Computed values

- Mn3InSn in Pnma: PBE net spin moment 0.48 Bohr magnetons per atom
- h-BN in P6$_3$/mmc, no. 194, at 4.5 GPa: PBE0 calculated smallest direct gap 5.125 eV [experimental value: BN (hexagonal (layered), P63/mmc): smallest direct gap 6.42 eV (film, 300 K, photocurrent excitation spectroscopy)]
- alpha-GeTe in R3m, no. 160: r2SCAN Hill shear modulus 23.83 GPa, E$_{Hill}$ 57.08 GPa, C$_{11}$ 92.05 GPa, C$_{12}$ 19.36 GPa, C$_{13}$ 17.37 GPa [experimental value: shear modulus 20 GPa (resonant ultrasound spectroscopy at room temperature), Young's modulus 50.9 GPa (resonant ultrasound spectroscopy at room temperature)]
- Pb$_5$Si$_6$ in C2/c, no. 15, at 6 GPa: PBEsol lattice parameter along the a axis 8.995 Å, unit-cell parameter b 8.752 Å, unit-cell parameter c 12.06 Å, density ρ 8.502 g cm⁻³, mean nearest-neighbour distance 2.591 Å, Pb-site bond distance averaged over the first neighbor shell 3.016 Å
- Cd$_2$AsH in R3m, no. 160, at 2 GPa: MACE-MPA-0 (machine-learned potential) volume per atom 21.0 Å³/atom
- CaMg2 in P63/mmc: r2SCAN ΔH$_f$ -0.12 eV atom⁻¹ [experimental value: formation enthalpy -40.2 kJ/mol (Laves phase, 298 K, Sn solution calorimetry)]
- Hg2MgZn3Se6 in Cc: PBEsol hole effective mass (harmonic mean over directions) 0.148 m₀, energy relative to the P1 ordering with 50% unlike pairs -0.840 meV atom⁻¹
- AlN: PBEsol+SOC (remark: doubtful: it includes the strain energy of another functional's geometry) ΔH$_f$ -1.52 eV atom⁻¹ [experimental value: formation enthalpy -76.5 kcal/mol, or -1.66 eV/atom (298 K)]